Computed values

[r2SCAN] tetragonal MgCdPt2In2 intermetallic (P-4m2), -1% biaxial strain in the (001) plane (remark: without LO-TO splitting): top zone-centre optical mode = 239 cm⁻¹
[r2SCAN] trigonal TiSi5C6 (P3m1): lowest optical-branch frequency at the BZ center (negative for an imaginary mode) = 94.14 cm⁻¹, lattice thermal conductivity (κ_xx + κ_yy + κ_zz)/3 at room temperature = 143.3 W/(m·K), 300 K lattice thermal conductivity (LTC) transverse to the c axis = 194.1 W/(m·K), orientation-averaged phonon thermal conductivity at room temperature for isotopically pure material = 162.2 W/(m·K)
[OFR2] tetragonal scandium zirconium vanadium phosphide (ScZrV2P2) (I4mm): D(E) averaged from about 0.2 eV below to about 0.2 eV above E_F = 0.400 states/eV per atom
[PBEsol] MoIrGeSi (Cmmm): volume per atom = 13.8 A^3/atom
[rev-vdW-DF2] La2PdZnAs2O2 (P-4m2), +0.8% uniaxial strain along [100]: D(E) averaged from about 0.2 eV below to about 0.2 eV above E_F = 0.448 states/eV per atom
[PBEsol] CsCl-type MnPd, +2% biaxial strain in the (110) plane (remark: not the ground state): magnetization M = 2.20 μ_B/atom
[CAM-B3LYP+SOC] monoclinic indium titanium oxide (In2Ti2O7) (C2/m), -2% biaxial strain in the (001) plane: volume per atom = 13.4 A^3/atom
[SevenNet-l3i5 (machine-learned potential)] BaCuAlSi2 (I-4m2), +1.6% uniaxial strain along [001], other dimensions held: lowest optical-branch frequency at the BZ center (negative for an imaginary mode) = 56.09 cm⁻¹
[r2SCAN] monoclinic GaAlB2P4 (Pm): cell length a = 6.108 Å, b lattice parameter = 3.529 Å, unit-cell parameter c = 6.255 Å, density ρ = 3.154 g/cm3, mean nearest-neighbour distance = 2.080 Å, lattice angle β of the conventional cell = 109.0 °
[r2SCAN] tetragonal PtS: volume per atom = 18.7 A^3/atom [observed: volume = 18.36 Å³/atom (diffraction)]
[r2SCAN] hexagonal TiAg3 intermetallic (P63/mmc), -2% biaxial strain in the (0001) plane: magnetization M = 0.41 μ_B/atom
[PBEsol] monoclinic hafnium titanium molybdenum silicide (HfTiMo2Si4) (Pm): calculated E_g = 0.00 eV
[HSE06] hexagonal LaAg3Zn2 intermetallic (P6/mmm): volume per atom = 20.5 A^3/atom
[PBEsol] tetragonal TaNi3Al2 intermetallic (P4/mmm): room-temperature resistivity = 12.9 μΩ cm
[MS0] tetragonal ScHfZnIn intermetallic (P4mm): D(E) averaged from about 0.2 eV below to about 0.2 eV above E_F = 0.682 states/eV per atom, Fermi velocity averaged over the Fermi surface = 2.623 10⁵ m/s
[LDA] L12 VRh3: D(E) averaged from about 0.2 eV below to about 0.2 eV above E_F = 0.585 states/eV per atom, Fermi velocity averaged over the Fermi surface = 4.945 10⁵ m/s
[MACE-MPA-0 (machine-learned potential)] orthorhombic Ir2NiAgAl4 intermetallic (Cmmm): G_VRH = 53.09 GPa, Young's modulus (Voigt–Reuss–Hill average) = 144.1 GPa, Poisson's ratio from the Hill-averaged bulk and shear moduli = 0.357, polycrystalline P-wave velocity = 4.915 km s⁻¹, polycrystalline transverse sound velocity = 2.319 km s⁻¹, Debye temperature derived from elastic moduli = 323.5 K
[PBEsol+D3(BJ)] Hg4MgS4Se (R3m): E_f = -0.42 eV atom⁻¹
[HSE06] A15 W, +1% uniaxial strain along [110], other dimensions held: calculated E_g = 0.00 eV [observed: unstrained W (β, Pm-3n): band gap = 0 eV (a metal, no gap)]
[r2SCAN] monoclinic magnesium cadmium mercury sulfide (MgCd2HgS4) (Pm), +2.4% uniaxial strain along [001]: volume per atom = 25.0 A^3/atom
[HSE06] monoclinic tantalum niobium gallium boride (TaNbGaB) (Cm): D(E) averaged from about 0.4 eV below to about 0.4 eV above E_F = 0.270 states/eV per atom, ω_max(Γ) of the simulation cell = 731.1 cm⁻¹
[HSE06] ZrMoS3Te (P3m1) (remark: doubtful: it includes the strain energy of another functional's geometry): E_f = -0.82 eV atom⁻¹
[PET-MAD-S 1.6 (machine-learned potential)] Au2ZnGeTe4 (I-42m): lowest optical-branch frequency at the BZ center (negative for an imaginary mode) = 27.97 cm⁻¹
[rev-vdW-DF2] tetragonal gold iron iodide (AuFeI4) (I-4) (remark: not the ground state; doubtful: it includes the strain energy of another functional's geometry): E_f = -0.34 eV atom⁻¹
[sX-LDA] hexagonal CdCu intermetallic (P-6m2): D(E) averaged from about 0.2 eV below to about 0.2 eV above E_F = 0.281 states/eV per atom, Fermi velocity averaged over the Fermi surface = 13.61 10⁵ m/s
[optB86b-vdW+U] orthorhombic titanium oxide (Ti2O3) (Immm): D(E) averaged from about 0.2 eV below to about 0.2 eV above E_F = 0.456 states/eV per atom
[HSE06] monoclinic CuBO2 (C2/m): E_f = -1.66 eV atom⁻¹
[rVV10] Cd6SeSTe4 (C2): D(E) averaged from about 0.4 eV below to about 0.4 eV above E_F = 0.096 states/eV per atom
[r2SCAN] orthorhombic hafnium chromium nitride (Hf2CrN) (Immm) (remark: doubtful: the run may have ended in a false, metastable or unconverged electronic or spin state): lowest optical-branch frequency at the BZ center (negative for an imaginary mode) = 127.9 cm⁻¹
[r2SCAN] orthorhombic Ag2SiSTe2 (Cmc21): density ρ = 5.459 g/cm3, mean nearest-neighbour distance = 2.419 Å, cell length a = 13.15 Å, b lattice parameter = 7.383 Å, unit-cell parameter c = 6.655 Å, avg. NN distance at the Si site (4 neighbors) = 2.366 Å
[r²SCAN+rVV10] PtPdSi (P4/nmm): calculated E_g = 0.00 eV
[r²SCAN+D3(BJ)] trigonal HfPtSe3Te (P3m1), +1.5% biaxial strain in the (0001) plane: volume per atom = 25.4 A^3/atom